orthorhombic ordered Mg0.75Hg0.25S in No. 31 by r²SCAN → orientationally averaged static dielectric constant ε(0) 8.3, mean polar phonon frequency 36 meV, average phonon energy 28 meV
hafnon (HfSiO4) by r²SCAN → orientationally averaged static dielectric constant ε(0) 11.4, mean polar phonon frequency 78 meV, average phonon energy 59 meV [measured: static permittivity 9.71 (powder, LCR meter at 1 MHz)]
orthorhombic ordered Ga0.2Al0.8P in No. 44 by r²SCAN → orientationally averaged static dielectric constant ε(0) 9.9, mean polar phonon frequency 58 meV, average phonon energy 37 meV
rhombohedral YOF in R-3m by r²SCAN → orientationally averaged static dielectric constant ε(0) 12.1, mean polar phonon frequency 66 meV, average phonon energy 37 meV
BaSr2PbF8 in I4/mmm by r²SCAN → orientationally averaged static dielectric constant ε(0) 11.4, mean polar phonon frequency 41 meV, average phonon energy 24 meV
Lu2Si2O7 in C2/m by r²SCAN → orientationally averaged static dielectric constant ε(0) 8.7, mean polar phonon frequency 71 meV, average phonon energy 55 meV
post-titanite CaGe2O5 by r²SCAN → orientationally averaged static dielectric constant ε(0) 10.0, mean polar phonon frequency 81 meV, average phonon energy 51 meV [measured: CaGe2O5 (phase not stated): static permittivity 10.9 (ceramic, at 10 GHz)]
antiperovskite Ca3BiN in No. 221 by r²SCAN → orientationally averaged static dielectric constant ε(0) 23.8, mean polar phonon frequency 38 meV, average phonon energy 24 meV
Y6WO12 in R-3 by r²SCAN → orientationally averaged static dielectric constant ε(0) 21.2, mean polar phonon frequency 71 meV, average phonon energy 42 meV
Ca2SeS in R-3m by r²SCAN → orientationally averaged static dielectric constant ε(0) 11.2, mean polar phonon frequency 38 meV, average phonon energy 22 meV
calcite-type AlBO3 in R-3c by r²SCAN → orientationally averaged static dielectric constant ε(0) 8.1, mean polar phonon frequency 108 meV, average phonon energy 76 meV
InAl3As4 in P-43m by r²SCAN → orientationally averaged static dielectric constant ε(0) 11.2, mean polar phonon frequency 40 meV, average phonon energy 27 meV
CuBe2GaSe4 in I-42m by r²SCAN → orientationally averaged static dielectric constant ε(0) 9.2, mean polar phonon frequency 46 meV, average phonon energy 29 meV
zinc-blende ZnS in F-43m by r²SCAN → orientationally averaged static dielectric constant ε(0) 8.7, mean polar phonon frequency 42 meV, average phonon energy 26 meV [measured: static permittivity 8 (polycrystal, hot-pressed, at 8.5-12 GHz)]
monoclinic ordered Ga0.75Al0.25N in No. 6 by r²SCAN → orientationally averaged static dielectric constant ε(0) 9.3, mean polar phonon frequency 96 meV, average phonon energy 56 meV
Cd2Ge2AsP3 in C2 by r²SCAN → orientationally averaged static dielectric constant ε(0) 14.0, mean polar phonon frequency 35 meV, average phonon energy 25 meV